DFT results

crystal	space group	case	method	theoretical band gap E$_g$ [eV]	measured
Mg2GaAl3O8	R3m	+2.4% biaxial strain in the (10-10) plane, other dimensions held	r²SCAN	3.8	-
Ca2MnI6	P-31m	at 1 GPa	CAM-B3LYP	6.7	-
PdF2-type F$_2$Ni	Pa$\bar{3}$, cubic	uudd state	HSE06	5.9	F2Ni (P42/mnm): band gap = 9.0 eV
MoGeO4	Pmmm	-	r²SCAN	0.0	-
MgO$_3$Ti	R$\bar{3}$c, rhombohedral	-	M08-SO	7.2	MgO3Ti (R-3): band gap = 3.7 eV (298 K)
CuFePdPt	I$\bar{4}$m2, tetragonal	-	PBEsol+DMFT	0.0	-
CGeSi$_8$	R3m, rhombohedral	-	HSE06	0.0	-
4H-Si	P6$_3$/mmc, hexagonal	-	PBEsol0	1.8	Si (phase not stated): band gap = 1.12 eV (near room temperature)
ZnPb4S2Se3	I-4m2	-	HSE06	0.7	-
AsCaRh	P2$_1$3, cubic	-	rMS-RPBEl	0.0	-
MnNi$_3$S$_4$	P$\bar{4}$3m, cubic	-	LDA	0.0	-
NbCu8	I4/mmm	on the lattice of NbRh8	LDA	0.0	-
HfS$_6$Ti$_2$	C2/m, monoclinic	-	PBEsol	0.2	-
Ba$_3$O$_5$Sn	P$\bar{4}$3m, cubic	-	r²SCAN	1.7	-
AlMg$_2$Zn	P6$_3$/mmc, hexagonal	-	HSEsol	0.0	-
C14H14N4O6	P-1	-	RS-DDH	5.0	-
Ba$_4$Mg$_3$Zn	P4/mmm, tetragonal	-1.2% isotropic strain within the (001) plane	HSE06	0.0	-
C5H5BO4	P21/c	+2.4% biaxial strain in the (001) plane	r2SCAN+D3(BJ)	2.8	-
BaGaIrTi	F$\bar{4}$3m, cubic	-	HLE16	0.0	-
BaCd$_5$Ir$_2$	Immm, orthorhombic	-	r²SCAN	0.0	-
Ge$_{13}$SiSn$_2$	P3m1, trigonal	sheared by +3.6% between the [0001] and [11$\bar{2}$0] axes	LDA	0.0	-
CuAlTe2	I-42d	-2.25% uniaxial strain along [001]	B3LYP	2.5	unstrained CuAlTe2 (I-42d): band gap = 2.06 eV
CaIrInSn	Cmc21	at 2 GPa	OFR2	0.0	-
In$_5$Ni$_2$Zr	I4/mmm, tetragonal	-	vdW-DF2	0.0	-
C6H8Br4Hg2N2	P-1	-	HSE06+D3(BJ)	3.8	-
SiGe4C3	I-42m	+3% biaxial strain in the (100) plane	HSE06	0.9	-
Pd$_{12}$Re	Im$\bar{3}$, cubic	-	rVV10	0.0	-
1T-NbS$_2$	-	under uniaxial strain of -1% in the [0001] direction	LDA	0.0	unstrained NbS2 (P63/mmc): band gap = 0 eV (a metal, no gap)
Co$_4$CuNi	P$\bar{6}$, hexagonal	-	PBEsol+DMFT	0.0	-
C$_4$CsCu$_2$K	P4/mmm, tetragonal	in the KRbCu$_2$C$_4$ lattice	PBEsol	1.5	-
Al$_3$AsIn$_2$Sb$_4$	Cm, monoclinic	-	TASK	1.4	-
BGaN$_2$	P3m1, trigonal	-	GW (G₀W₀@HSE06)	5.3	-